First-principles data

According to PBE, rhombohedral Al1 Ga1 P2 (No. 160) has a V/N of 20.9 Å3/atom.

According to PBE, BaZrO2Se (P4/mmm) has a V/N of 20.3 Å3/atom.

At the PET-OMat-S (machine-learned potential) level, orthorhombic Ba4 Hf1 O12 Ti2 Zr1 (No. 38) ((100) biaxial strain, ε = -2%) shows a V/N of 13.9 Å3/atom.

At the PBEsol level, Au2Na (Fd-3m) shows a V/N of 19.8 Å3/atom. Measurements on Au2Na (Fd-3m) find a volume of 20.16 Å³/atom (diffraction).

According to PBE+D3, rhombohedral Mg1 O6 Sn2 Zn1 (No. 146) ((0001) biaxial strain, ε = -1%) has a V/N of 11.7 Å3/atom.

According to PBE, hexagonal O2 Si1 (No. 182) has a V/N of 16.3 Å3/atom. Experimentally, O2 Si1 (P3221) has a volume of 12.55 Å³/atom (diffraction).

According to PBE, CuHfN2 (P3m1) has a V/N of 11.9 Å3/atom.

At the revPBE+D3(BJ)-ATM level, trigonal In1 N2 Sc1 (No. 156) shows a V/N of 14.9 Å3/atom.

According to LDA, rhombohedral Bi2 Ga1 In1 (No. 160) ((0001) biaxial strain, ε = +0.8%) has a V/N of 34.1 Å3/atom.

At the LDA level, Ru3Cu4Al3 (Pm) (at 5 GPa) shows a V/N of 12.1 Å3/atom.

According to rev-vdW-DF2, WMo3Te8 (P-6m2) (-2.4% biaxial strain in the (0001) plane) has a V/N of 24.5 Å3/atom.

At the PBE level, monoclinic In2 S1 Te1 (No. 10) shows a V/N of 30.0 Å3/atom.

At the rev-vdW-DF2 level, hexagonal Mo1 Se4 W1 (No. 187) shows a V/N of 20.6 Å3/atom.

According to PBE, KNO3 (R32) has a V/N of 18.0 Å3/atom. When KNO3 (R3m) is measured, the volume is 15.53 Å³/atom (298 K, diffraction).

At the PBEsol level, cubic SrTiO3 (Pm-3m) shows a V/N of 11.8 Å3/atom. As measured, it has a volume of 11.91 Å³/atom (diffraction).

According to SevenNet-l3i5 (machine-learned potential), hexagonal Cr1 N1 (No. 186) has a V/N of 8.0 Å3/atom. Measurements on Cr1 N1 (Fm-3m) find a volume of 8.92 Å³/atom (diffraction).